Formula, Symmetry, System, Functional, Remark, Result, experiment
Ru3Ag2NiAl2, "P4/mmm, no. 123", on the lattice of Ru3Ir2NiAl2, PBEsol+DMFT, -, largest paramagnetic-state d-shell local moment at long times 0.573 Bohr magnetons; maximum instantaneous local moment of a d shell 1.655 Bohr magnetons; mass enhancement factor 1.374, -
Ti6Co5Fe, Immm, -, PBEsol, -, magnetization M 0.33 Bohr magnetons per atom, -
B2Al5P7, R3m, at 8 GPa, r2SCAN, -, reciprocal of the direction-averaged inverse hole effective mass 0.399 m₀, -
AlB4N5, Imm2, -, HSE06, -, calculated E_g 4.69 eV, -
YCu2GeP, "I4mm, no. 107", -, HISS, -, calculated E_g 0.00 eV, -
Nb6FeRu, "Pm-3, no. 200", -, r2SCAN, -, bulk modulus 213 GPa, -
Ba2InBiO6, "P4/mmm, no. 123", P4/mmm order with 67% unlike pairs, WC, doubtful: it includes the strain energy of another functional's geometry, energy relative to the ordered Fm-3m structure 14.55 meV/atom, -
Nb4Al2BC, "P312, no. 149", -, OFR2, -, mean density of states in a window of roughly ±0.4 eV centred on E_F 0.356 states/eV per atom, -
LiSeO2F, "P21/m, no. 11", -, HSE06, -, calculated minimum direct band gap 5.096 eV; reciprocal of the direction-averaged inverse hole effective mass 3.076 m₀, -
Ba4PtOI2, "P2/m, no. 10", -, r2SCAN, -, calculated E_g 0.00 eV, -
MoCo3B2, P6/mmm, -, PET-OMat-S (machine-learned potential), -, bulk modulus 255 GPa, -
MgMnSe2, "P-4m2, no. 115", +2% biaxial strain in the (001) plane, AM05, -, reciprocal of the direction-averaged inverse hole effective mass 0.404 m₀; largest on-site spin moment 4.464 Bohr magnetons, -
Mg3Cd2ZnSe6, P3m1, -, PBEsol, -, reciprocal of the direction-averaged inverse hole effective mass 0.373 m₀; modulus of rigidity (Hill average) 15.90 GPa; VRH Young's modulus 43.22 GPa; elastic stiffness coefficient c11 72.87 GPa; elastic stiffness coefficient c12 42.52 GPa, -
Zr2N2Te, P-3m1, -, SCAN, -, calculated E_g 0.00 eV, -
CsIO3, R3m, -, HSE06@PBE, -, calculated E_g 4.18 eV, band gap = 4.2 eV (powder)
HfAlGe, "Cmcm, no. 63", -0.75% biaxial strain in the (001) plane, r2SCAN, -, V/N 17.5 Å³ per atom, -